Within rVV10, Cd2MnCl6 (space group P-31m) is found to have a total magnetic moment per atom of 0.6 μ_B/atom. Sc2MnRu3Si4 (space group C222) was studied in MACE-MPA-0 (machine-learned potential), where its E_f equals -0.7 eV/atom. Within r2SCAN, IrRhIn2 (space group Pmmm) is found to have a lattice parameter a of 3.105 angstrom, a lattice parameter b of 3.440 angstrom, a cell parameter along the c axis of 6.217 angstrom, a ρ of 13.12 g cm⁻³ and a mean nearest-neighbor separation of 2.788 angstrom. chalcopyrite MgSiN2 (space group I-42d) was studied in HISS (remark: without LO-TO splitting), where its highest Γ-point phonon frequency equals 932 cm⁻¹. Experiment gives MgSiN2 (wurtzite-derived orthorhombic, Pna21) a highest zone-centre phonon of 1026 cm⁻¹ (powder, Raman). Co2AlGa2 (space group P-3m1) was studied in PET-OMat-S (machine-learned potential) (remark: without LO-TO splitting), where its highest Γ-point phonon frequency equals 365 cm⁻¹. Within PET-OMAD-S (machine-learned potential), alpha-SnS (space group Pnma) ((100) in-plane biaxial strain of +2%) (remark: doubtful: it relaxed to a cell whose proportions differ from the given one's by over 8%) is found to have an orientation-averaged phonon thermal conductivity at 300 K of 1.615 W m⁻¹ K⁻¹ and a κ_l,avg (300 K, no isotope scattering) of 1.633 W m⁻¹ K⁻¹. Experiment gives unstrained SnS (Pnma) a thermal conductivity of 1.23 W/(m K) (polycrystal, 295 K, less the electrons' part, laser flash). LuGeBi (space group Cmcm) (in the unit cell of YGeBi) was studied in r2SCAN, where its N(E) within ~0.2 eV of E_F equals 0.333 states/eV per atom. SrSn2TeS2 (space group C2) was studied in AM05 (remark: doubtful: the cell and its end members may not have kept one structure), where its alloy formation enthalpy from the Immm parent compounds SrSn2Te3 and SrSn2S3 equals 36.22 meV/atom.